Simulation summary

Calculations on Zr2Pt2AlBi in I-42d with r²SCAN yield a largest Pockels coefficient of 0.94 pm/V, a largest n3r of 68.1 pm/V and a largest n3r over the permittivity along the field of 3.12 pm/V. Calculations on sillenite-type Bi₁₂GeO₂₀ with r²SCAN yield a largest Pockels coefficient of 3.61 pm/V, a largest n3r of 49.0 pm/V, a largest n3r over the permittivity along the field of 1.31 pm/V and a refractive index of 2.384. Experiment gives it a refractive index of 2.55. With r²SCAN, we obtain for lithium peroxide (Li₂O₂) in P-6m2, hexagonal a largest Pockels coefficient of 1.81 pm/V, a largest n3r of 6.76 pm/V and a largest n3r over the permittivity along the field of 0.89 pm/V. With r2SCAN and r2SCAN+rVV10, we obtain for PbSnTe₂ in R3m, rhombohedral a largest Pockels coefficient of 21.8 pm/V, a largest n3r of 2282 pm/V and a largest n3r over the permittivity along the field of 51.2 pm/V. Calculations on α-La₂WO₆ with r²SCAN yield a largest Pockels coefficient of 1.13 pm/V, a largest n3r of 10.2 pm/V and a largest n3r over the permittivity along the field of 0.41 pm/V. Calculations on Zn2SnGeN4 in Pmn21 with r²SCAN yield a largest Pockels coefficient of 1.08 pm/V, a largest n3r of 17.4 pm/V and a largest n3r over the permittivity along the field of 1.48 pm/V. With r²SCAN, we obtain for Hf₇TiO₁₆ in P1, triclinic a largest Pockels coefficient of 10.7 pm/V, a largest n3r of 113 pm/V and a largest n3r over the permittivity along the field of 4.05 pm/V. With r²SCAN, we obtain for InGa2F9 in P321 a largest Pockels coefficient of 0.38 pm/V, a largest n3r of 1.28 pm/V and a largest n3r over the permittivity along the field of 0.23 pm/V.